Cd2HgTe3, (010) surface slab, about 14 Å thick ({110} on the underlying cubic axes) by DFT (PBEsol) -> a 4.600 angstrom, cell length b 6.487 angstrom, average nearest-neighbour interatomic distance 2.774 angstrom, height difference Δz between the highest and lowest atoms 11.98 angstrom
Sc4AsS3 (space group Cmmm) by r2SCAN meta-GGA -> a 7.478 angstrom, cell length b 10.57 angstrom, c lattice constant 3.740 angstrom, calculated density 3.940 g/cm³, average nearest-neighbour interatomic distance 2.634 angstrom, average distance between S and its 6 nearest neighbours 2.638 angstrom
NbW4Mo (space group Amm2), Ta substituting for Nb, 1 in 6 by r2SCAN meta-GGA -> a 4.515 angstrom, cell length b 3.181 angstrom, c lattice constant 13.49 angstrom, doped-site bond distance d_avg, averaged over the 8 nearest neighbours 2.773 angstrom, volumetric strain based on volume per atom -0.007 %
AlHfNiPd (space group P63mc, no. 186) by r2SCAN meta-GGA -> a 4.160 angstrom, c lattice constant 8.298 angstrom, calculated density 9.896 g/cm³, average nearest-neighbour interatomic distance 2.562 angstrom, minimum distance between any two atoms 2.472 angstrom
C5Mo2Si3 (space group Imm2, no. 44) by r2SCAN meta-GGA -> a 3.178 angstrom, cell length b 15.28 angstrom, c lattice constant 4.726 angstrom, calculated density 4.865 g/cm³, average nearest-neighbour interatomic distance 1.920 angstrom, minimum distance between any two atoms 1.882 angstrom
Cu2ScTe4Y (space group P2/m, no. 10), Ti_{Y} defect, 1 in 4 by r2SCAN meta-GGA -> a 6.847 angstrom, cell length b 4.237 angstrom, c lattice constant 7.378 angstrom, doped-site bond distance d_avg, averaged over the 6 nearest neighbours 2.906 angstrom, volumetric strain based on volume per atom -2.189 %
InSiTe3 (space group P-31m, no. 162), Nb_{In} defect, 1 in 6 by r2SCAN+rVV10 -> a 7.095 angstrom, c lattice constant 7.093 angstrom, doped-site bond distance d_avg, averaged over the 6 nearest neighbours 2.839 angstrom, volumetric strain based on volume per atom -1.503 %
La2O4Sr (space group Cmcm, no. 63), Ba_{La} defect, 12.5% Ba by r2SCAN meta-GGA -> a 3.580 angstrom, cell length b 11.96 angstrom, c lattice constant 11.50 angstrom, doped-site bond distance d_avg, averaged over the 6 nearest neighbours 2.650 angstrom, volumetric strain based on volume per atom 1.254 %
InKP2S7 (space group C2, no. 5) by r2SCAN meta-GGA -> a 8.812 angstrom, cell length b 10.08 angstrom, c lattice constant 6.481 angstrom; vs measured: a = 8.751, b = 9.969 Å (X-ray diffraction, on the paper's own axes)
Co3Mn4 (space group R-3, no. 148) by r2SCAN meta-GGA -> a 10.76 angstrom, c lattice constant 5.007 angstrom
SiSn (space group P1), As substituting for Sn (next to 2 Si and 2 Sn), 1 in 16 by r2SCAN meta-GGA -> a 4.246 angstrom, cell length b 7.277 angstrom, c lattice constant 7.352 angstrom, doped-site bond distance d_avg, averaged over the 4 nearest neighbours 2.544 angstrom, volumetric strain based on volume per atom -1.300 %
La8Rh5Ag (space group I-4), Pd substituting for Rh (site 2 of 2), 1 in 10 by r2SCAN meta-GGA -> a 9.184 angstrom, c lattice constant 8.922 angstrom, doped-site bond distance d_avg, averaged over the 4 nearest neighbours 2.940 angstrom, volumetric strain based on volume per atom 0.611 %
NaTl2BiI6 (space group R3), Te substituting for I (site 1 of 2), 1 in 18 by HSE06 hybrid DFT -> a 8.458 angstrom, c lattice constant 21.65 angstrom, doped-site bond distance d_avg, averaged over the 4 nearest neighbours 3.236 angstrom, volumetric strain based on volume per atom -0.699 %
Pb7S4Se4Sn (space group P2/m, no. 10) by r2SCAN meta-GGA -> a 8.565 angstrom, cell length b 6.082 angstrom, c lattice constant 9.565 angstrom
rock-salt ZrC (space group Fm-3m), Mo substituting for Zr, 1 in 16 by r2SCAN meta-GGA -> a 4.685 angstrom, doped-site bond distance d_avg, averaged over the 6 nearest neighbours 2.272 angstrom, volumetric strain based on volume per atom -1.672 %
Ga5LaRh (space group P4/mmm, no. 123), In_{Ga} defect (12-fold site), 1 in 20 by r2SCAN meta-GGA -> a 4.427 angstrom, c lattice constant 7.022 angstrom, doped-site bond distance d_avg, averaged over the 12 nearest neighbours 3.160 angstrom, volumetric strain based on volume per atom 1.111 %
Ca2CuGe3Ir4 (space group C222, no. 21), Si_{Ge} defect (4-fold site), 1 in 9 by r2SCAN meta-GGA -> a 5.885 angstrom, cell length b 5.887 angstrom, c lattice constant 10.14 angstrom, doped-site bond distance d_avg, averaged over the 4 nearest neighbours 2.405 angstrom, volumetric strain based on volume per atom -0.537 %
CGe3Si3Sn (space group Amm2, no. 38), Bi_{Si} defect (4-fold site), 1 in 12 by DFT (PBEsol) -> a 3.753 angstrom, cell length b 8.160 angstrom, c lattice constant 10.04 angstrom, doped-site bond distance d_avg, averaged over the 2 nearest neighbours 2.718 angstrom, volumetric strain based on volume per atom 4.535 %
ZrMo2O8 (space group P-3m1), Zn substituting for Mo, 25% Zn by r2SCAN+D3(BJ) -> a 6.009 angstrom, c lattice constant 4.959 angstrom, doped-site bond distance d_avg, averaged over the 4 nearest neighbours 2.001 angstrom, volumetric strain based on volume per atom -11.08 %
CoCu2Ni2 (space group P-3m1, no. 164), Pd_{Co} defect, 1 in 7 by r2SCAN meta-GGA -> a 2.492 angstrom, c lattice constant 10.27 angstrom, doped-site bond distance d_avg, averaged over the 12 nearest neighbours 2.533 angstrom, volumetric strain based on volume per atom 1.288 %
Ca3Ga3GePd2 (space group P-62m, no. 189) by r2SCAN meta-GGA -> a 7.323 angstrom, c lattice constant 3.963 angstrom, calculated density 5.548 g/cm³, average nearest-neighbour interatomic distance 2.819 angstrom, minimum distance between any two atoms 2.738 angstrom
ordered Zr0.75Ti0.25S2, As_{S} defect (next to 1 Ti and 2 Zr) in a sheet, 1 in 24 by r2SCAN meta-GGA -> a 7.248 angstrom, height difference Δz between the highest and lowest atoms 3.105 angstrom, doped-site bond distance d_avg, averaged over the 3 nearest neighbours 2.658 angstrom, relative change in area per atom -0.389 %
GaHf5Sb3 (space group P63/mcm, no. 193) by r2SCAN meta-GGA -> a 8.584 angstrom, c lattice constant 5.760 angstrom; vs measured: a = 8.475, c = 5.719 Å (hexagonal)
Ca2LaRh (space group Cmcm, no. 63), Co_{Rh} defect, 1 in 6 by r2SCAN meta-GGA -> a 3.927 angstrom, cell length b 13.08 angstrom, c lattice constant 9.902 angstrom, doped-site bond distance d_avg, averaged over the 2 nearest neighbours 2.422 angstrom, volumetric strain based on volume per atom -0.502 %